C3H10N9NaO5 (Pc): theory against experiment

### Volume
| source | value | notes |
|---|---|---|
| r2SCAN+rVV10 | 9.13 Å³/atom | calculated |
| lab | 9.62 Å³/atom | 153 K, diffraction |